{"formula": "Cu2GaAlTe4", "sg": "I-4, No. 82", "xc": "DD-r2SCANH with spin-orbit coupling", "calculated band gap [eV]": 1.4, "lab value": "Cu2GaAlTe4 (alloy, I-42d): band gap = 1.42 eV (nanostructure)"}
{"formula": "LaZr4Se8", "sg": "R-3m, No. 166", "xc": "r²SCAN", "calculated band gap [eV]": 0.0}
{"formula": "Mg8Cd7ZnTe4Se12", "sg": "P1, No. 1", "xc": "HSEsol", "calculated band gap [eV]": 2.3}
{"formula": "CdIn4Sb4Se", "sg": "Cm, No. 8", "xc": "HSE06+D3", "calculated band gap [eV]": 0.7}
{"formula": "Bi16Sc15MoO48", "sg": "R3", "xc": "HSE", "calculated band gap [eV]": 2.2}
{"formula": "LiTbS2", "sg": "R-3m", "xc": "rev-vdW-DF2", "remark": "4f levels left out", "calculated band gap [eV]": 1.8}
{"formula": "CoAl31O48", "sg": "R3, No. 146", "xc": "HSE", "calculated band gap [eV]": 5.2}
{"formula": "Li2Ga7", "sg": "R3m, No. 160", "xc": "r²SCAN", "calculated band gap [eV]": 0.1}
{"formula": "RbClF", "sg": "P4/mmm, No. 123", "xc": "HSE", "calculated band gap [eV]": 4.0}
{"formula": "Ag3ZnF6", "sg": "P21/c, No. 14", "xc": "r2SCAN+rVV10", "calculated band gap [eV]": 0.4}
{"formula": "Li2Zn5Si5O16", "sg": "P1", "xc": "r2SCAN+U", "calculated band gap [eV]": 3.7}
{"formula": "Ge2IrSi21O48", "sg": "C2, No. 5", "xc": "r²SCAN", "calculated band gap [eV]": 1.3}
{"formula": "Zn4CoFe4Rh3O16", "sg": "C2/m, No. 12", "xc": "HSE", "calculated band gap [eV]": 2.5}
{"formula": "AgIn3As2Te2", "sg": "P-4m2, No. 115", "xc": "r²SCAN", "calculated band gap [eV]": 0.0}
{"formula": "SrBe3O4", "sg": "P-62c, No. 190", "xc": "G0W0 with spin-orbit coupling", "calculated band gap [eV]": 6.8}
{"formula": "PbTi2O6", "sg": "C2/m, No. 12", "xc": "r2SCAN+U", "calculated band gap [eV]": 1.4}